Computed values

Formula  Space group  Case  Functional  Remark  Result  experimental value
Ta3Se  Pm-3n  -  PBEsol  -  DOS near EF (about ±0.2 eV) 0.514 states/eV per atom  -
SrPt2SiAl  I-4m2  in the unit cell of SrPt2GaAl  PBEsol  -  ρ(300 K) 18.9 micro-ohm cm  -
RuCuAl4  P4/mcc  -  r2SCAN  doubtful  DOS near EF (about ±0.4 eV) 0.435 states/eV per atom  -
Ta2Ru3Al  Cmmm  -  r2SCAN  -  ρ(300 K) 77.0 micro-ohm cm  -
cubic magnesium peroxide  -  [001] axis strained uniaxially by -3%  r2SCAN  -  V/N 9.3 A^3/atom  -
L10 FePt  P4/mmm  -  LDA  -  V/N 13.1 A^3/atom  volume 13.70 Å³/atom (diffraction)
LaNiAl4Ge2  R-3m  -  HSE06  -  DOS near EF (about ±0.2 eV) 0.171 states/eV per atom  -
CdSbAs  P3m1  -  PBEsol  without LO-TO splitting  ω_max(Γ) 165 cm⁻¹  -
Mg2EuAs2  P-3m1  (0001)-plane biaxial strain: -1.5%, cell clamped out of plane  CHGNet 0.3.0 (machine-learned potential)  -  lowest zone-center optical phonon frequency (negative if imaginary) 82.46 cm⁻¹  -
VGeP  P4/nmm  in the unit cell of TaGeP  PBEsol  without LO-TO splitting  ω_max(Γ) 338 cm⁻¹  -
AgInCl4  I-4  -  PET-MAD-S 1.6+D3(BJ) (machine-learned potential)  -  V/N 28.6 A^3/atom  -
rock-salt lead telluride  Fm-3m  [110] axis strained uniaxially by +0.75%  N12  doubtful  relative permittivity εr (electronic contribution, averaged over directions) 27.41; polarization-averaged long-wavelength refractive index 5.235  unstrained PbTe (Fm-3m): electronic permittivity 32.8, refractive index 5.5 (at 10600 nm, 298 K)
La2SeO  P4/mmm  -  PBEsol  -  V/N 22.7 A^3/atom  -
ordered Mg0.25Zn0.75O  P-4m2  (001)-plane biaxial strain: +3%, cell clamped out of plane  r2SCAN  -  E_strain 18.34 meV per atom; direction-averaged in-plane stress σip (positive for tension) 7.926 GPa  -
NiSi (nickel monosilicide)  Pmmn  -  OFR2  -  DOS near EF (about ±0.2 eV) 0.272 states/eV per atom; Fermi-surface average of vF 5.801 10⁵ m/s  -
Hf4S3Se2Te3  P3m1  -  r2SCAN+rVV10  -  mass density 7.191 g/cm^3; average nearest-neighbour interatomic distance 2.705 Å; cell parameter a 3.683 Å; lattice parameter c 26.56 Å; mean distance between the hafnium site and the 6 closest atoms 2.721 Å  -
NaP3  I4/mcm  -  M06-SX  -  calculated energy gap 1.12 eV  -
Cs2CdZrO4  I-4  -  PBEsol  -  E_f -2.09 eV/atom  -
InBAl6N8  P3m1  -  HSE06  -  calculated energy gap 2.31 eV  -
Sr3ZnMg3Si2  P-62m  -  r2SCAN  -  DOS near EF (about ±0.2 eV) 0.715 states/eV per atom  -
CsRbNa2Ti2O6  Amm2  -  PBE0-1/3  -  calculated min. direct gap 6.886 eV  -
HfGe4SiN8  R3m  -  BLYP  doubtful: it includes the strain energy of another functional's geometry  E_f -0.05 eV/atom  -
1T-tantalum ditelluride  P-3m1  -  rVV10  -  lowest zone-center optical phonon frequency (negative if imaginary) 106.0 cm⁻¹  -
Hf2N2Se  P63/mmc  ε_biax = +0.75% in the (0001) plane  PET-OMat-S (machine-learned potential)  -  E_strain 1.798 meV per atom; direction-averaged in-plane stress σip (positive for tension) 2.602 GPa  -
Ni2CuAl3  P2/m  -  HSE06  -  V/N 12.2 A^3/atom  -
LiSrP  P-6m2  (11-20)-plane biaxial strain: +2.4%, cell clamped out of plane  SG4  -  calculated min. direct gap 0.958 eV  -
Al2SSe2  Imm2  -  PET-MAD-S 1.6+D3(BJ) (machine-learned potential)  -  lowest zone-center optical phonon frequency (negative if imaginary) 96.62 cm⁻¹  -
AgAlTe2 (silver aluminum telluride)  Pmn21  ε_biax = -1.6% in the (100) plane  PBEsol  without LO-TO splitting  ω_max(Γ) 351 cm⁻¹  -
Ga2SeTe2  Cc  ε_biax = -0.5% in the (010) plane  HSE06  -  calculated min. direct gap 1.991 eV  unstrained Ga2SeTe2 (defect zincblende with ordered vacancy planes, F-43m): band gap 1.22 eV (optical transmission and reflectance)
Pd3Al2GaO6  C2/m  -  r2SCAN  -  E_f -1.96 eV/atom  -
KLuTe2  R-3m  -  PBEsol  -  bulk modulus B 31 GPa  -
MgTaN2  P4/mmm  -  TPSS  -  DOS near EF (about ±0.2 eV) 0.178 states/eV per atom; Fermi-surface average of vF 9.491 10⁵ m/s  -